Calculated properties

## Sr2LaAlO5 (Ima2), site: Sr2
an estimate of Ce³⁺'s light (PBEsol ΔSCF and a learned potential's force constants) results
estimated Stokes shift of Ce³⁺: 0.36 eV
estimated width of each of Ce³⁺'s two emission bands at 300 K: 246 meV

## monoclinic Li8Ba3Ca3Si4N12 (C2)
an estimate of Ce³⁺'s light (PBEsol ΔSCF and a learned potential's force constants) results
estimated Stokes shift of Ce³⁺: 0.32 eV
estimated width of each of Ce³⁺'s two emission bands at 300 K: 235 meV

## rhombohedral Ca2SnBr6 (R-3m)
an estimate of Ce³⁺'s light (r2SCAN+U ΔSCF and a learned potential's force constants) results
estimated Stokes shift of Ce³⁺: 0.08 eV
estimated width of each of Ce³⁺'s two emission bands at 300 K: 107 meV

## monoclinic LiSr2Mg2AlN4 (P2_1/m)
an estimate of Ce³⁺'s light (r2SCAN+U ΔSCF and a learned potential's force constants) results
estimated Stokes shift of Ce³⁺: 0.19 eV
estimated width of each of Ce³⁺'s two emission bands at 300 K: 182 meV